formula & space group & system & expt. & functional & remark & result \\
\hline
Co21B6Sn2 & Fm-3m & - & - & r2SCAN meta-GGA & doubtful & ΔH_f -0.10 eV atom⁻¹ \\
Cd3ZnS2Se2 & P3m1 & I substituting for Se (next to 4 Cd), 1 in 8 & - & r2SCAN meta-GGA & - & lattice constant a 4.179 angstrom; lattice parameter c 13.95 angstrom; average nearest-neighbor distance at the 4-coordinate dopant site 2.980 angstrom; change in average atomic volume 2.938 % \\
Nb2CrRuN2 & P4mm & (110) surface, 8.5 Å film & - & r2SCAN meta-GGA & - & surface energy per unit area 2.01 J/m^2 \\
Pd2CaSb & Pnma & point defect Sr(Ca), 1 in 8 & - & r2SCAN meta-GGA & - & mean density of states in a window of roughly ±0.4 eV centred on E_F 0.303 states/eV per atom \\
Si2C & P2/m & - & - & DFT-LDA & - & mean density of states in a window of roughly ±0.4 eV centred on E_F 0.116 states/eV per atom \\
UBC & Cmcm & - & a = 3.593, b = 11.989, c = 3.347 Å (295 K, on the paper's own axes) & r2SCAN meta-GGA & - & lattice constant a 3.619 angstrom; lattice constant b 11.91 angstrom; lattice parameter c 3.291 angstrom; calculated density 12.21 g/cm³; mean NN distance 1.828 angstrom; minimum interatomic distance 1.575 angstrom \\
HfGeS & P4/nmm & - & volume = 17.25 Å³/atom (diffraction) & DFT (PBEsol) & - & volume per atom 16.9 A^3/atom \\
CuLi4NBr2(100) surface & Immm & 5.5 Å film & - & HISS+SOC & - & valence band maximum below the vacuum level 3.77 eV \\
WTaO4 & Pmn2_1 & - & - & r2SCAN meta-GGA & - & ΔH_f -2.39 eV atom⁻¹ \\
Zr2HfS3Te3 & P1 & isolated sheet, 1 layer & - & r²SCAN+D3(BJ) & doubtful: it includes the strain energy of another functional's geometry & ΔH_f -1.35 eV atom⁻¹ \\
GaZn3Ca2Ge4 & C222 & - & - & DFT-LDA & - & mean density of states in a window of roughly ±0.4 eV centred on E_F 0.248 states/eV per atom \\
PtGe2 & Fm-3m & (311) surface, 9.0 Å film & - & r²SCAN+SOC & - & mean density of states in a window of roughly ±0.2 eV centred on E_F 0.367 states/eV per atom \\
Pt3Yb(111) surface & Pm-3m & 7.0 Å film & - & r2SCAN meta-GGA & - & separation of the film's two opposite outermost atomic planes 5.218 angstrom \\
GaAgPtMg(110) surface & F-43m & 11.1 Å film & - & r2SCAN meta-GGA & - & surface energy per unit area 0.91 J/m^2 \\
CaSr5 & P-62m & - & - & DFT (PBEsol) & - & ΔH_f 0.01 eV atom⁻¹ \\
LiP & P2_1/c & point defect Te(P) (4-fold site), 1 in 32 & - & DFT-LDA & - & total spin moment m_s of the cell 0.996 μB; largest local magnetic moment (spin contribution) 0.145 μB \\
Zn4AgBa5(110) surface & P4/mmm & 11.3 Å film & - & DFT (PBEsol) & - & mean density of states in a window of roughly ±0.2 eV centred on E_F 0.977 states/eV per atom \\
Hg6BeTe7 & R3 & point defect Zn(Hg) (site 1 of 2), 1 in 12 & - & SOGGA11 & - & calculated width of the largest electronic gap close to E_F 0.804 eV; calculated occupied-unoccupied gap 0.804 eV \\
BiTaO4 & P-1 & Hf substituting for Bi (site 2 of 2), 1 in 4 & - & r²SCAN+D3(BJ)-ATM & - & total spin moment m_s of the cell 1 μB; largest local magnetic moment (spin contribution) 0.166 μB \\
FrAuI2Cl & I4/mmm & (100) surface, 12.2 Å film & - & HSE06 hybrid DFT & - & mean NN distance 2.816 angstrom; separation of the film's two opposite outermost atomic planes 12.10 angstrom; minimum interatomic distance 2.286 angstrom \\
Zn5MgS3Se3 & Cm & point defect Al(Zn) (site 4 of 5), 1 in 15 & - & HSE06 hybrid DFT & - & calculated width of the largest electronic gap close to E_F 2.892 eV; calculated occupied-unoccupied gap 0.000 eV \\
Sn2Ca2TeSeO12 & C2 & - & - & MACE-MPA-0 (machine-learned potential) & - & bulk modulus K 97 GPa \\
Cu2Mg5Ca & Immm & - & - & PET-MAD-S 1.6 (machine-learned potential) & - & volume per atom 21.7 A^3/atom \\
M'-TaYO4 & P2/c & point defect Mo(Ta), 1 in 4 & - & HSE06 hybrid DFT & doubtful: it includes the strain energy of another functional's geometry & ΔE_sub 3.86 eV \\
Zn5MgO6(100) surface & C2/m & 6.4 Å film & - & HISS & - & EA 2.84 eV \\
Ir3Ru3W2 & Pm & point defect Ag(Ir) (site 3 of 3), 1 in 12 & - & OFR2 & doubtful: it includes the strain energy of another functional's geometry & ΔE_sub 2.23 eV \\
CrMoAg6S8 & Amm2 & - & - & SevenNet-0 (machine-learned potential) & - & bulk modulus K 52 GPa \\
Cu6YO8 & Fm-3m & neutral point defect V(Y), 60-atom cell & - & r²SCAN+D3(BJ)-ATM & - & mean density of states in a window of roughly ±0.4 eV centred on E_F 0.476 states/eV per atom \\
Al6AuPd5 & P2/m & neutral point defect V(Al) (next to 6 Al, 2 Au and 6 Pd), 24-atom cell, from the pure elements & - & SCAN & doubtful: it includes the strain energy of another functional's geometry & defect formation enthalpy ΔH_f 1.79 eV \\
W5V3 & P4/mmm & neutral point defect Vac(V) (site 1 of 2), 32-atom cell, V-rich & - & r2SCAN meta-GGA & - & defect formation enthalpy ΔH_f 4.43 eV \\
Ru4NbTa3 & P4/mmm & - & - & MACE-MPA-0 (machine-learned potential) & - & Voigt–Reuss–Hill shear modulus 65.64 GPa; polycrystalline Young's modulus (Hill) 178.2 GPa; elastic stiffness coefficient c11 336.1 GPa; elastic stiffness coefficient c12 140.1 GPa; elastic stiffness coefficient c13 141.4 GPa; elastic stiffness coefficient c33 352.3 GPa \\
Pt3TeS5 & - & sheet & - & DFT (PBEsol) & doubtful & valence band maximum below the vacuum level 5.38 eV \\